## Sc2BSi2 (I4/mmm)
PBE results
volume per atom: 18 Å³ per atom

## Co2PdNi4 (R-3m), +2.4% biaxial strain in the (0001) plane
PBE results
volume per atom: 12 Å³ per atom

## ZrTeO4 (Cmmm)
PBEsol results
volume per atom: 14 Å³ per atom

## GeSn$_{2}$Te$_{3}$ (P-3m1), -0.8% biaxial strain in the (10-10) plane
PET-OMat-S (machine-learned potential) results
volume per atom: 31 Å³ per atom

## Fe$_{6}$Ge$_{3}$LiSn (R3m), -0.8% biaxial strain in the (0001) plane
SevenNet-l3i5 (machine-learned potential) results
volume per atom: 14 Å³ per atom

## Sn4Se5S3 (Cm), -0.5% uniaxial strain along [100]
PET-OMat-S+D3(BJ) (machine-learned potential) results
volume per atom: 25 Å³ per atom

## Cd$_{2}$FeO$_{6}$P (Cmc2$_{1}$)
PBE+U results
volume per atom: 13 Å³ per atom

## HfO$_{4}$Si (F-43m), -1.2% uniaxial strain along [111]
r2SCAN+SOC results
volume per atom: 23 Å³ per atom
experiment: unstrained HfO4Si (I41/amd): volume 10.73 Å³/atom (diffraction)